{"compound": "hexagonal CaPd5", "space_group": "#191", "method": "GGA-PBEsol", "lattice constant a [Å]": 5.256, "lattice constant c [Å]": 4.382, "density [g/cm³]": 9.062, "mean distance to the nearest neighbour [Å]": 2.708, "shortest distance from Pd to its first shell of neighbours [Å]": 2.628, "longest distance from Pd to its first shell of neighbours [Å]": 2.665, "observed": "a = 5.147, c = 4.224 Å (diffraction)"}
{"compound": "Nb2WVO8", "space_group": "C2/m", "method": "GGA-PBE", "remark": "not the ground state", "lattice constant a [Å]": 9.715, "lattice constant b [Å]": 5.856, "lattice constant c [Å]": 4.841, "density [g/cm³]": 6.615, "mean distance to the nearest neighbour [Å]": 1.991, "β of the conventional cell [°]": 90.41}
{"compound": "chalcopyrite CuInSe2", "space_group": "#122", "method": "GGA-PBE", "lattice constant a [Å]": 5.869, "lattice constant c [Å]": 11.81, "density [g/cm³]": 5.492, "mean distance to the nearest neighbour [Å]": 2.498, "observed": "a = 5.782 Å (chalcopyrite), density = 5.89 g/cm³ (chalcopyrite)"}
{"compound": "tetragonal ordered Hf0.5Zr0.25Ti0.25O2", "space_group": "#111", "method": "GGA-PBE", "lattice constant a [Å]": 5.087, "lattice constant c [Å]": 5.090, "density [g/cm³]": 7.867, "mean distance to the nearest neighbour [Å]": 2.007}
{"compound": "SrAl2ZrO6", "space_group": "Imm2", "system": "+0.8% biaxial strain in the (001) plane", "method": "GGA-PBE", "lattice constant a [Å]": 5.408, "lattice constant b [Å]": 7.578, "lattice constant c [Å]": 5.246, "density [g/cm³]": 5.079, "mean distance to the nearest neighbour [Å]": 1.980, "shortest distance from Al to its first shell of neighbours [Å]": 1.858}
{"compound": "L10 NiFe", "space_group": "P4/mmm", "method": "GGA-PBEsol", "lattice constant a [Å]": 2.466, "lattice constant c [Å]": 3.534, "density [g/cm³]": 8.847, "mean distance to the nearest neighbour [Å]": 2.466, "shortest distance from Ni to its first shell of neighbours [Å]": 2.466, "longest distance from Ni to its first shell of neighbours [Å]": 2.483, "observed": "a = 2.533, c = 3.582 Å (tetrataenite, tetraauricupride type, primitive tetragonal cell, Z=1); NiFe (tetrataenite, P4/mmm): density = 8.275 g/cm³ (calculated from cell)"}
{"compound": "tetragonal Cs6CoZnCl10", "space_group": "#121", "system": "P = 3 GPa", "method": "GGA-PBEsol", "lattice constant a [Å]": 8.640, "lattice constant c [Å]": 13.80, "density [g/cm³]": 4.113, "mean distance to the nearest neighbour [Å]": 2.696, "shortest distance from Cs to its first shell of neighbours [Å]": 3.229, "longest distance from Cs to its first shell of neighbours [Å]": 3.535}
{"compound": "CsCrP2Se7", "space_group": "C2", "system": "-0.5% uniaxial strain along [100]", "method": "GGA-PBE", "lattice constant a [Å]": 9.182, "lattice constant b [Å]": 10.31, "lattice constant c [Å]": 7.452, "density [g/cm³]": 3.802, "mean distance to the nearest neighbour [Å]": 2.396, "shortest distance from P to its first shell of neighbours [Å]": 2.209}
{"compound": "monoclinic SrHfRu4Si4", "space_group": "#12", "system": "-0.8% (010) biaxial strain", "method": "GGA-PBEsol", "lattice constant a [Å]": 10.22, "lattice constant b [Å]": 4.157, "lattice constant c [Å]": 8.226, "density [g/cm³]": 8.120, "mean distance to the nearest neighbour [Å]": 2.465, "shortest distance from Hf to its first shell of neighbours [Å]": 3.057}
{"compound": "tetragonal Sr2HfSnO6", "space_group": "#123", "system": "P = 6 GPa", "method": "GGA-PBEsol", "lattice constant a [Å]": 5.697, "lattice constant c [Å]": 4.053, "density [g/cm³]": 7.176, "mean distance to the nearest neighbour [Å]": 2.181, "mean distance from the Sn site to its 6 nearest neighbours [Å]": 2.014}
{"compound": "tetragonal SrPbTi2O6", "space_group": "#123", "system": "+1.2% (001) biaxial strain", "method": "GGA-PBE", "lattice constant a [Å]": 3.998, "lattice constant c [Å]": 7.841, "density [g/cm³]": 6.447, "mean distance to the nearest neighbour [Å]": 2.141, "shortest distance from Ti to its first shell of neighbours [Å]": 1.948, "longest distance from Ti to its first shell of neighbours [Å]": 1.999}
{"compound": "orthorhombic Fe9PtPdNi", "space_group": "#38", "method": "GGA-PBEsol", "lattice constant a [Å]": 3.633, "lattice constant b [Å]": 5.123, "lattice constant c [Å]": 15.38, "density [g/cm³]": 10.01, "mean distance to the nearest neighbour [Å]": 2.500, "shortest distance from Fe to its first shell of neighbours [Å]": 2.442}
{"compound": "1T-HfSe2", "space_group": "#164", "system": "-1.5% (0001) biaxial strain", "method": "PBE+D3(BJ)", "lattice constant a [Å]": 3.659, "lattice constant c [Å]": 6.100, "density [g/cm³]": 7.897, "mean distance to the nearest neighbour [Å]": 2.658, "shortest distance from Hf to its first shell of neighbours [Å]": 2.658, "longest distance from Hf to its first shell of neighbours [Å]": 2.658, "observed": "unstrained HfSe2 (1T, P-3m1): a = 3.74, c = 6.14 Å; unstrained HfSe2 (P-3m1): density = 7.46 g/cm³"}
{"compound": "orthorhombic VMn3O6", "space_group": "#65", "method": "PBE+U", "lattice constant a [Å]": 6.959, "lattice constant b [Å]": 9.985, "lattice constant c [Å]": 3.198}
{"compound": "tetragonal CdSnMgO3", "space_group": "#99", "system": "P = 2 GPa", "method": "PBE+D3(BJ)", "lattice constant a [Å]": 3.942, "lattice constant c [Å]": 10.55, "density [g/cm³]": 6.147, "mean distance to the nearest neighbour [Å]": 2.117, "shortest distance from O to its first shell of neighbours [Å]": 1.974, "longest distance from O to its first shell of neighbours [Å]": 2.290}
{"compound": "Fe4C", "space_group": "Pm-3m", "system": "spins ferromagnetic", "method": "LDA", "remark": "doubtful", "lattice constant a [Å]": 3.673, "mean distance to the nearest neighbour [Å]": 1.989}
{"compound": "orthorhombic K3Ni2O4", "space_group": "#63", "method": "PBE+U", "lattice constant a [Å]": 6.133, "lattice constant b [Å]": 9.133, "lattice constant c [Å]": 10.74, "observed": "a = 6.04, b = 9.04, c = 10.56 Å (diffraction, on the paper's own axes)"}
{"compound": "orthorhombic TiSiO4", "space_group": "#51", "system": "+2.25% (001) biaxial strain", "method": "GGA-PBE", "lattice constant a [Å]": 5.606, "lattice constant b [Å]": 5.802, "lattice constant c [Å]": 7.753, "density [g/cm³]": 1.843, "mean distance to the nearest neighbour [Å]": 1.693, "shortest distance from Si to its first shell of neighbours [Å]": 1.637}
{"compound": "tetragonal BiCrMoO6", "space_group": "#102", "method": "PBE+U", "lattice constant a [Å]": 4.878, "lattice constant c [Å]": 9.640}
{"compound": "orthorhombic ordered K0.5Na0.5Ta0.5Nb0.5O3", "space_group": "#47", "method": "GGA-PBE", "lattice constant a [Å]": 4.001, "lattice constant b [Å]": 5.659, "lattice constant c [Å]": 5.662, "density [g/cm³]": 5.595, "mean distance to the nearest neighbour [Å]": 2.165}
{"compound": "wurtzite ZnSe", "space_group": "#186", "system": "uniaxial strain ε = -0.8% along [0001]", "method": "GGA-PBE", "lattice constant a [Å]": 4.058, "lattice constant c [Å]": 6.599, "density [g/cm³]": 5.095, "mean distance to the nearest neighbour [Å]": 2.480, "shortest distance from Zn to its first shell of neighbours [Å]": 2.480, "longest distance from Zn to its first shell of neighbours [Å]": 2.482, "observed": "unstrained ZnSe (hexagonal, P63mc): a = 4, c = 6.54 Å; unstrained ZnSe (wurtzite, P63mc): density = 5.266 g/cm³"}
{"compound": "monoclinic MoReP2Cl2", "space_group": "#8", "system": "-4.5% (100) biaxial strain", "method": "PBE+D3(BJ)", "lattice constant a [Å]": 12.90, "lattice constant b [Å]": 3.009, "lattice constant c [Å]": 5.158, "density [g/cm³]": 6.967, "mean distance to the nearest neighbour [Å]": 2.390, "shortest distance from Mo to its first shell of neighbours [Å]": 2.393}
{"compound": "monoclinic SnPbSSe", "space_group": "#6", "system": "uniaxial strain ε = -1.5% along [010]", "method": "rev-vdW-DF2", "lattice constant a [Å]": 4.412, "lattice constant b [Å]": 4.136, "lattice constant c [Å]": 11.73, "density [g/cm³]": 6.776, "mean distance to the nearest neighbour [Å]": 2.735, "shortest distance from Sn to its first shell of neighbours [Å]": 2.592}
{"compound": "cubic Sn4Ge3C", "space_group": "#215", "system": "uniaxial strain ε = -1.2% along [111]", "method": "GGA-PBEsol", "lattice constant a [Å]": 5.827, "density [g/cm³]": 5.916, "mean distance to the nearest neighbour [Å]": 2.402, "shortest distance from Sn to its first shell of neighbours [Å]": 2.275, "longest distance from Sn to its first shell of neighbours [Å]": 2.283, "mean transverse strain [%]": 0.301}
{"compound": "orthorhombic ordered Ta0.25Nb0.75N", "space_group": "#25", "system": "uniaxial strain ε = +1.5% along [010]", "method": "GGA-PBE", "lattice constant a [Å]": 2.904, "lattice constant b [Å]": 2.956, "lattice constant c [Å]": 10.29, "density [g/cm³]": 9.689, "mean distance to the nearest neighbour [Å]": 2.235, "shortest distance from Ta to its first shell of neighbours [Å]": 2.230}
{"compound": "trigonal Mn2Fe2Ta2O9", "space_group": "#165", "method": "PBE+U", "lattice constant a [Å]": 5.364, "lattice constant c [Å]": 14.29}
{"compound": "Ni6MnO8", "space_group": "R-3m", "system": "+0.5% biaxial strain in the (0001) plane", "method": "GGA-PBE", "lattice constant a [Å]": 5.953, "lattice constant c [Å]": 14.27, "density [g/cm³]": 6.087, "mean distance to the nearest neighbour [Å]": 2.010, "shortest distance from Ni to its first shell of neighbours [Å]": 2.084, "longest distance from Ni to its first shell of neighbours [Å]": 2.098}
{"compound": "SnGe6Si", "space_group": "Cm", "system": "+3% biaxial strain in the (001) plane", "method": "GGA-PBEsol", "lattice constant a [Å]": 15.55, "lattice constant b [Å]": 4.184, "lattice constant c [Å]": 6.985, "density [g/cm³]": 4.871, "mean distance to the nearest neighbour [Å]": 2.483, "shortest distance from Sn to its first shell of neighbours [Å]": 2.569}
{"compound": "trigonal NbTi2W3N6", "space_group": "#156", "system": "P = 2.5 GPa", "method": "r²SCAN", "lattice constant a [Å]": 2.864, "lattice constant c [Å]": 16.91, "density [g/cm³]": 11.39, "mean distance to the nearest neighbour [Å]": 2.160, "shortest distance from Ti to its first shell of neighbours [Å]": 2.122, "longest distance from Ti to its first shell of neighbours [Å]": 2.125}
{"compound": "WO3", "space_group": "P4/nmm", "system": "-1.6% biaxial strain in the (001) plane", "method": "LDA", "lattice constant a [Å]": 5.220, "lattice constant c [Å]": 3.929, "density [g/cm³]": 7.190, "mean distance to the nearest neighbour [Å]": 1.812, "shortest distance from W to its first shell of neighbours [Å]": 1.755, "longest distance from W to its first shell of neighbours [Å]": 2.174, "observed": "unstrained WO3 (P21/c): density = 7.16 g/cm³ (crystalline, approximate); unstrained WO3 (tetragonal, P4/nmm): a = 5.25, c = 3.915 Å (above 700 °C)"}
{"compound": "orthorhombic W2MoO9", "space_group": "#65", "system": "uniaxial strain ε = +1.5% along [001]", "method": "GGA-PBE", "lattice constant a [Å]": 5.409, "lattice constant b [Å]": 16.22, "lattice constant c [Å]": 3.886, "density [g/cm³]": 5.918, "mean distance to the nearest neighbour [Å]": 1.918, "shortest distance from O to its first shell of neighbours [Å]": 1.905}
{"compound": "HfNb2WN4", "space_group": "Pmm2", "system": "+1.5% biaxial strain in the (001) plane", "method": "GGA-PBEsol", "lattice constant a [Å]": 3.001, "lattice constant b [Å]": 5.644, "lattice constant c [Å]": 5.061, "density [g/cm³]": 11.70, "mean distance to the nearest neighbour [Å]": 2.179, "shortest distance from Nb to its first shell of neighbours [Å]": 2.181}